Simulation summary

| compound | space group | system | method | remark | result | experiment |
|---|---|---|---|---|---|---|
| Pb2SiGe3 | Cm | - | PBEsol | - | mean distance between the lead site and the 4 closest atoms 2.695 Å | - |
| calcite-type magnesium carbonate | - | +1% biaxial strain in the (0001) plane | PBE | - | mean atomic volume 10 Å³/atom | unstrained MgCO3 (R-3c): volume 9.30 Å³/atom (diffraction) |
| Zr3Cu4Ga2 | P-62m | - | SevenNet-0 (machine-learned potential) | - | second-order elastic constant C44 56.84 GPa; Poisson's ratio (Voigt–Reuss–Hill average) 0.377; aggregate compressional wave velocity V_P 4.813 km/s; transverse acoustic velocity v_T in polycrystalline form 2.138 km/s; θ_D^el 283.9 K | - |
| rutile tantalum dioxide | P42/mnm | - | PBE | - | mean density of states in a window of roughly ±0.2 eV centred on E_F 0.411 states/eV per atom | - |
| RuTiCN | P63mc | - | PET-OMAD-S (machine-learned potential) | - | mean atomic volume 10 Å³/atom | - |
| Sc4AlN5 | C2/m | - | PBEsol | - | mean distance between the aluminum site and the 6 closest atoms 2.141 Å | - |
| PbSrZr2O6 | Pmm2 | - | PBE | - | θ_D^el 384.3 K | - |
| TiSiC2 | P3m1 | +3% biaxial strain in the (0001) plane | HSE06 | - | computed lowest direct band-gap energy E_dir 2.298 eV | - |
| ZrMoCS | P-6m2 | -0.5% biaxial strain in the (0001) plane | PET-MAD-S 1.6 (machine-learned potential) | - | energy difference ΔE with respect to the unstrained lattice 0.622 meV per atom; mean biaxial stress (tension positive) -1.383 GPa | - |
| HfZrSi2O8 | Pmm2 | at 7.5 GPa | PBEsol | - | computed lowest direct band-gap energy E_dir 2.490 eV | - |
| KCo2Hg9 | P6/mmm | - | PET-OMat-S (machine-learned potential) | - | bulk modulus 32 GPa | - |
| CuAlSiSe4 | I-4 | +3% biaxial strain in the (001) plane, other dimensions held | PET-OMat-S (machine-learned potential) | - | lowest ω_opt(Γ) (< 0 if imaginary) 67.78 1/cm | - |
| SrPbTiSnO6 | P4mm | - | PBEsol | - | theoretical density 7.225 g/cm^3; ⟨d_NN⟩ 2.097 Å; cell parameter a 3.985 Å; lattice constant c 8.068 Å; mean distance between the lead site and the 12 closest atoms 2.890 Å | - |
| TiO (titanium monoxide) | P63/mmc | - | PBE | - | computed energy gap 0.0 eV | - |
| Hf2Zr3O10 | R-3m | +3% biaxial strain in the (11-20) plane | mBJ | - | orientationally averaged effective hole mass (harmonic average) 0.797 mₑ | - |
| SnSi4Ge5 | Imm2 | - | PET-OMAD-S (machine-learned potential) | - | ΔH_f 0.0 eV per atom | - |
| Zn5S4Te | I-4m2 | -3% biaxial strain in the (001) plane | LDA | - | mean atomic volume 20 Å³/atom | - |
| SiO2 | C2 | +1.5% biaxial strain in the (001) plane, other dimensions held | PBE | - | computed energy gap 5.5 eV | unstrained SiO2 (quartz, P3121): band gap 9.0 eV (approximate) |
| Sr2NbSnO6 | P4/mmm | at 12 GPa | PBEsol | - | electronic DOS g(E_F) 0.407 states/eV per atom | - |
| RuPtNi2Ge4 | Pm | - | LDA | - | ΔH_f -0.4 eV per atom | - |
| In2Sb2SeTe5 | Cm | - | PBE+D3(BJ) | - | mean atomic volume 30 Å³/atom | - |
| HfRuSe4 | P4/mmm | - | PW91 | - | mean density of states in a window of roughly ±0.2 eV centred on E_F 0.357 states/eV per atom | - |
| SrCaFeBiO6 | F-43m | - | PBEsol | - | mean atomic volume 13 Å³/atom | - |
| CuAlCl2Br2 | Cm | - | LDA | doubtful | orientationally averaged effective hole mass (harmonic average) 2.242 mₑ | - |
| Cu2GaScO4 | P-3m1 | - | MACE-MPA-0 (machine-learned potential) | - | shear modulus (VRH average) 45.51 GPa; E_VRH 122.3 GPa; second-order elastic constant C11 184.9 GPa; second-order elastic constant C12 76.52 GPa; second-order elastic constant C13 89.39 GPa; second-order elastic constant C33 347.1 GPa | - |
| PtNi5 | P-3m1 | - | revPBE | - | net spin moment 0.6 Bohr magnetons per atom | - |
| ZrO2 (zirconia) | P42/nmc | -1.5% uniaxial strain along [110] | PBEsol | without LO-TO splitting | highest Γ-point phonon frequency 650 1/cm | unstrained ZrO2 (tetragonal, P42/nmc): highest zone-centre phonon 648 cm⁻¹ (powder, Raman spectroscopy) |
| Ca2PI | R-3m | -1.2% uniaxial strain along [11-20] | GLLB-SC | doubtful | electron effective mass 0.48 mₑ | - |
| AlYO3 | P3m1 | - | PBEsol | - | mean atomic volume 12 Å³/atom | AlYO3 (P63/mmc): volume 12.34 Å³/atom (diffraction) |
| Li2F | P-3m1 | -1.6% uniaxial strain along [11-20] | PBE | - | mean atomic volume 12 Å³/atom | - |
| NbMo2PtS8 | P-6m2 | - | PBE+D3(BJ) | - | theoretical density 5.690 g/cm^3; ⟨d_NN⟩ 2.426 Å; cell parameter a 3.233 Å; lattice constant c 23.74 Å; mean distance between the platinum site and the 6 closest atoms 2.418 Å | - |
| In2MnSnTe4 | I-42m | - | rSCAN | - | net spin moment 0.0 Bohr magnetons per atom | - |